Q: What does HSE06 give for KLa2AlSe5 in I4/mcm?
A: The computed minimum direct band gap is 1.47 eV and the bandgap calculated with spin–orbit coupling (SOC) is 1.47 eV.

Task: estimate the r²SCAN result for CsGaTeS in Cc.
Answer: formation energy from the elements -1.05 eV/atom

Task: estimate the r²SCAN result for the (11-21) surface of Ba3Pt7Au8 in P-62m.
Answer: surface energy per unit area 1.23 J/m2

Q: What does r²SCAN give for CdSiN₂ in Pna2₁?
A: The magnetic moment per atom is 0.00 μB per atom.

Q: What does r²SCAN give for the (10-1) surface of RhSnCl5 in P21/c?
A: The surface energy per unit area is 0.02 J/m2.

Q: What does r2SCAN+rVV10 give for potassium auride in Pm3̄m?
A: The magnetic moment per atom is 0.00 μB per atom.

Q: What does RPBE give for the (0 0 1) facet of Pd₃Cu₂₁Ag₂Au₁₀ intermetallic in P4/mmm?
A: The energy of oxygen adsorption with the revised Perdew–Burke–Ernzerhof (RPBE) functional is 1.94 eV, the adsorption energy of OOH calculated with the RPBE functional is 3.99 eV and the energy of adsorption of O minus that of OOH using the Hammer–Hansen–Nørskov revised PBE (RPBE) functional is -2.05 eV.

Q: What does r2SCAN+rVV10 give for the (101) surface of CdSiP2 in I-42d (remark: perhaps lowered by a distortion)?
A: The surface energy per unit area is 1.11 J/m2.

Q: What does HSE06 with spin-orbit coupling where it matters, averaged at 300 K, over all directions give for lead iodide in I4₁/amd?
A: The ⟨mh*⟩ (HSE06) is 0.34 m₀.

Task: estimate the r2SCAN+rVV10 result for Li₂TeCl₆(0001) in P3̄1m.
Answer: surface energy per unit area 0.10 J/m2

Experimentally, ThGeO4 (I41/amd) has a refractive index of 1.954 (at 589 nm, along c, polarizing microscope).
Q: What does HSE06, of the electrons alone, at long wavelengths give for ThGeO4 in I41/a?
A: The optical anisotropy Δn is 0.005 and the index of refraction is 1.978.

Task: estimate the r²SCAN result for La3SnN in P63/mmc.
Answer: mean atomic volume 26.8 Å³ per atom

Task: estimate the the study of adsorption in HSE06 (starting from r2SCAN's structures) result for red zinc diphosphide(0 0 1).
Answer: E_ads of CO (HSE06) -0.30 eV

Q: What does r2SCAN+rVV10 give for the zinc nickel oxide ZnNiO₃ in R3̄?
A: The magnetic moment per atom is 0.00 μB per atom.

Q: What does r²SCAN give for Cs₃SbO in P4̄m2?
A: The mean atomic volume is 40.8 Å³ per atom.

Task: estimate the r²SCAN result for the rhodium iridium silicide RhIr₃Si₂ in P4̄m2.
Answer: bulk modulus 262 GPa

Q: What does r2SCAN+rVV10 give for a neutral missing tellurium atom (VTe) in Ca₉Sb₂Te₆ in P3̄1m?
A: The net moment change per monovacancy (ΔM_vac) is 0.00 μB.

Task: estimate the r²SCAN result for the lithium aluminum oxide Li₁₂Al₁₃O₂₆ in P1̄.
Answer: formation energy from the elements -2.92 eV/atom

Task: estimate the r2SCAN+rVV10 result for KYGeO₄(0 1 0) in Pnma.
Answer: surface energy per unit area 0.76 J/m2

Task: estimate the r²SCAN result for Na₂BaLa₂Ti₄O₁₃ in I4/mmm.
Answer: mean atomic volume 12.5 Å³ per atom

Q: What does r²SCAN give for the (10-14) surface of K4Li3Tl2Ga3F18 in R-3m?
A: The surface energy per unit area is 0.38 J/m2.

Q: What does r²SCAN give for zinc tantalate in Pbcn?
A: The formation energy from the elements is -2.79 eV/atom.

Q: What does r²SCAN give for the (2 1 0) facet of HfNi intermetallic in Pnma (spin-paired calculation)?
A: The surface energy per unit area is 1.97 J/m2.

Q: What does r²SCAN give for the (210) surface of MgNbIrZn in F-43m?
A: The surface energy per unit area is 1.89 J/m2.

Q: What does r²SCAN give for the (0 0 1) facet of palladium aluminum telluride Pd₅AlTe₂ in I4/mmm?
A: The electron work function is 4.63 eV.

Task: estimate the r²SCAN result for GdGaAl₂₂Ge₆O₄₈ in P1.
Answer: Young's modulus E 260 GPa

Q: What does r²SCAN give for the barium niobium vanadium oxide Ba₃Nb₃₂VO₅₆ in P1 (remark: the magnetic order is undecided)?
A: The magnetic moment per atom is 0.03 μB per atom.

Q: What does an estimate of Ce³⁺'s light (PBEsol ΔSCF and a learned potential's force constants, scaled to measurement) give for Cs2SrCaI6 in P21/c?
A: The estimated Ce³⁺ 5d–4f photoluminescence (PL) energy is 3.28 eV.

Q: What does r2SCAN+rVV10 give for α-tetraarsenic tetrasulfide?
A: The magnetic moment per atom is 0.00 μB per atom.

Task: estimate the r2SCAN+rVV10 result for magnesium molybdate(0 1 1̄) in P1̄.
Answer: surface energy per unit area 0.50 J/m2

Task: estimate the r²SCAN result for the (1 0 2) facet of potassium lithium cerium oxide KLiCe₂O₅ in I4/mcm.
Answer: E_vac − E_VBM 4.70 eV

Q: What does r²SCAN give for interstitial He in Sc2Hf5Ti2N10 in C2/m?
A: The change in total magnetic moment of the cell on adding one He atom is 0.00 μB.